DFT results

Crystal & Symmetry & Case & measured & Functional & Result \\
\hline
Sr4Sc4In3Ga & I4mm & -2% uniaxial strain along [110] & - & DFT (PBEsol) & cell parameter a 6.845 Å; unit-cell parameter c 15.38 Å; crystallographic density Dx 4.353 g/cm^3; mean nearest-neighbor separation 3.025 Å; minimum first-shell coordination distance d_min of In 2.933 Å; longest In–X distance (X = first-shell neighbor) 3.587 Å \\
rhombohedral LaAlO3 & R-3c & - & a = 3.78 Å (perovskite), density 6.51 g/cm³ (pseudocubic perovskite, single crystal, 298 K) & DFT (r2SCAN) & cell parameter a 5.368 Å; unit-cell parameter c 13.11 Å; crystallographic density Dx 6.513 g/cm^3; mean nearest-neighbor separation 2.027 Å; avg. distance from Al to its 6 NNs 1.903 Å \\
MgBaTe₂ & Cm & - & - & DFT (r2SCAN) & cell parameter a 7.791 Å; unit-cell parameter b 4.500 Å; unit-cell parameter c 8.218 Å; crystallographic density Dx 5.064 g/cm^3; mean nearest-neighbor separation 3.147 Å; avg. distance from Te to its 3 NNs 3.052 Å \\
ScCs₂Cl₅ & P4/mmm & - & - & DFT (r2SCAN) & cell parameter a 7.521 Å; unit-cell parameter c 5.045 Å; crystallographic density Dx 2.840 g/cm^3; mean nearest-neighbor separation 2.776 Å \\
ZnBaGe & P6₃/mmc & - & a = 4.457, c = 9.655 Å (diffraction) & DFT (r2SCAN) & cell parameter a 4.424 Å; unit-cell parameter c 9.781 Å; crystallographic density Dx 5.516 g/cm^3; mean nearest-neighbor separation 2.881 Å; minimum first-shell coordination distance d_min of Zn 2.554 Å; longest Zn–X distance (X = first-shell neighbor) 2.554 Å \\
Sn2As2Te5 & P-3m1 & -1% biaxial strain in the (0001) plane & - & r²SCAN+rVV10 & cell parameter a 4.185 Å; unit-cell parameter c 17.49 Å; crystallographic density Dx 6.417 g/cm^3; mean nearest-neighbor separation 2.964 Å; minimum first-shell coordination distance d_min of Te 2.832 Å; longest Te–X distance (X = first-shell neighbor) 3.120 Å \\
SnVHf & I4/mmm & - & - & DFT (r2SCAN) & cell parameter a 3.927 Å; unit-cell parameter c 14.91 Å; crystallographic density Dx 10.06 g/cm^3; mean nearest-neighbor separation 2.789 Å; avg. distance from Hf to its 5 NNs 2.867 Å \\
CrTa₃ & P4/mmm & - & - & DFT (r2SCAN) & cell parameter a 3.154 Å; unit-cell parameter c 6.598 Å; crystallographic density Dx 15.05 g/cm^3; mean nearest-neighbor separation 2.733 Å \\